In experiments on ZrCaO3 (Pm-3m), the volume is 12.99 Å³/atom (diffraction). ZrCaO3 in P4mm was studied in PBE, where its volume equals 14.4 Å³ per atom.
PdCoGe in P4/nmm (constrained to the TiPdGe lattice) was studied in AM05, where its net magnetic moment equals 0.23 μB per atom.
Within PET-MAD-S 1.6 (machine-learned potential), HfS2 in I4_1/amd is found to have a volume of 23.5 Å³ per atom.
A 2D sheet of SnSb2S2Te2 (isotropic in-plane strain of +1%) was studied in PBEsol, where its calculated smallest direct gap equals 0.463 eV.
MnCl2 in C2/m (+1.5% shear strain between [010] and [100]) was studied in rev-vdW-DF2, where its net magnetic moment equals 0.00 μB per atom.
Within PBE, NbZrHf2O8 in Amm2 (remark: doubtful) is found to have a density of states within about 0.4 eV of the Fermi level of 0.305 states/eV per atom.
Experimentally, SiO2 (P63/mmc) has a = 5.04, c = 8.24 Å (high-tridymite) and a density of 2.22 g/cm³ (β-tridymite, high-temperature form). β-tridymite SiO2 in P63/mmc was studied in PBE, where its lattice constant a equals 5.306 Å, its lattice constant c equals 8.660 Å, its density equals 1.890 g/cm³, its mean distance to the nearest neighbour equals 1.624 Å, its shortest distance from Si to its first shell of neighbours equals 1.624 Å and its longest distance from Si to its first shell of neighbours equals 1.624 Å.
Within PBEsol, SnZrSrBaO6 in F-43m (+1.6% biaxial strain parallel to (001)) is found to have an energy relative to the unstrained cell of 7.043 meV/atom and a mean in-plane stress, positive in tension of 5.091 GPa.
Within r²SCAN+D3(BJ)-ATM, Sn2CO6 in C222 is found to have a formation energy of -1.16 eV per atom.
SnZr2Pb3O9 in P4/mmm (at 3 gigapascals) was studied in PET-OMat-S (machine-learned potential), where its volume equals 14.2 Å³ per atom.
A 2D sheet of Ga2SeS was studied in PBEsol, where its calculated smallest direct gap equals 2.397 eV.
Within PBE, HfZr3O8 in P2 (remark: without LO-TO splitting) is found to have a highest zone-center phonon frequency of 748 cm⁻¹.